Simulation summary

IrMn [P4/mmm], -1.5% uniaxial strain along [110]
functional: LDA
volume: 12.1 Å³/atom
observed: unstrained IrMn (P4/mmm): volume = 13.53 Å³/atom (diffraction)

C5NbTa3Ti [R3m], +0.75% biaxial strain parallel to (10-10)
functional: PBE
volume: 11.2 Å³/atom

thallium indium sulfide-II [R-3m]
functional: PBEsol
volume: 23.3 Å³/atom
observed: volume = 23.39 Å³/atom (diffraction)

HfMoN2 [P-6m2]
functional: rSCAN
volume: 10.7 Å³/atom

Al2AsSb [R3m]
functional: PBE
volume: 26.9 Å³/atom

CdZnO2 [P3m1]
functional: r²SCAN+rVV10
volume: 13.8 Å³/atom

HfIr2 [Fd-3m]
functional: PBEsol
volume: 16.3 Å³/atom

magnesium germanium nitride (MgGeN2) [R3m], under an applied pressure of 15 GPa
functional: PBEsol+D3(BJ)
volume: 10.9 Å³/atom

ordered Mg0.5Zn0.5O [Cm], [100] axis strained uniaxially by +0.75%
functional: LDA
volume: 11.7 Å³/atom

NbW3Se8 [P-6m2]
functional: rVV10
volume: 21.7 Å³/atom

ordered Ni3Ge0.5Si0.5 [P4/mmm]
functional: PBE
volume: 11.1 Å³/atom

Ba2F6Mg [P-3m1]
functional: SevenNet-0 (machine-learned potential)
volume: 17.3 Å³/atom

HfS8Ti2Zr [Pm], -3.6% biaxial strain parallel to (001)
functional: PBEsol
volume: 17.6 Å³/atom

Au2Ag4Cl5Br [P3m1]
functional: PET-OMAD-S (machine-learned potential)
remark: doubtful: it relaxed to a cell whose proportions differ from the given one's by over 8%
volume: 24.8 Å³/atom

AuCu3-type In3Y [Pm-3m]
functional: PBEsol
volume: 23.8 Å³/atom
observed: volume = 24.33 Å³/atom (diffraction)

NiO [Fm-3m]
functional: rigid-ion Morse (force field)
remark: not the ground state
volume: 9.2 Å³/atom
observed: volume = 9.08 Å³/atom (diffraction)